Computed values

Crystal & Symmetry & System & Method & Bulk elastic modulus [GPa] & experiment \\
\hline
TiFeSi & P-62m, No. 189 & - & DFT-PBE & 172 & - \\
ZrV2N2 & R-3m, No. 166 & - & DFT-PBE & 228 & - \\
Cu2ZnAl2 & P-3m1, No. 164 & - & DFT (r2SCAN) & 118 & - \\
LiSc2Ge2 & P4/mbm & - & DFT (r2SCAN) & 78 & - \\
TlAl2AsO6 & C2/m, No. 12 & - & r2SCAN+rVV10 & 84 & - \\
La2FeReN5 & P4/mcc, No. 124 & - & DFT (r2SCAN) & 221 & - \\
MgTe & F-43m & - & r2SCAN+rVV10 & 39 & - \\
LaMgIn & P-62m, No. 189 & - & DFT (r2SCAN) & 49 & - \\
TaNb2Sn & Ama2, No. 40 & - & DFT-PBE & 168 & - \\
GdMgPt & P-62m & - & DFT-PBE & 80 & - \\
CaNi4Si2 & I4/mcm, No. 140 & - & DFT (r2SCAN) & 155 & - \\
zinc-blende BePo & F-43m & - & r2SCAN+rVV10 & 52 & - \\
SrB2O4 & Aea2, No. 41 & - & r2SCAN+rVV10 & 78 & - \\
Fe2MnGa & P4/mmm, No. 123 & spin polarization neglected & DFT (r2SCAN) & 254 & - \\
Li2BeF4 & Fd-3m, No. 227 & - & DFT (r2SCAN) & 87 & - \\
K2LiAlH6 & R-3m, No. 166 & - & DFT (r2SCAN) & 28 & - \\
Mo2ReB2 & P4/mbm, No. 127 & - & DFT-PBE & 326 & - \\
C15 Laves phase CeIr2 & - & spin polarization neglected & DFT-PBE & 195 & - \\
L12 Cu3Au & - & - & DFT (r2SCAN) & 161 & bulk modulus = 152 GPa \\
tetragonal Mo2B & - & - & DFT-PBE & 292 & bulk modulus = 310 GPa (powder, XRD in a diamond anvil cell to 40 GPa) \\
SrIr2SiAs & P4/nmm, No. 129 & - & DFT (r2SCAN) & 95 & - \\
distorted perovskite CaHfS3 & - & - & DFT (r2SCAN) & 78 & - \\
NaAu2Zn3 & P6/mmm, No. 191 & - & DFT (r2SCAN) & 74 & - \\
V3Mo2GaC4 & P-6m2, No. 187 & - & DFT (r2SCAN) & 265 & - \\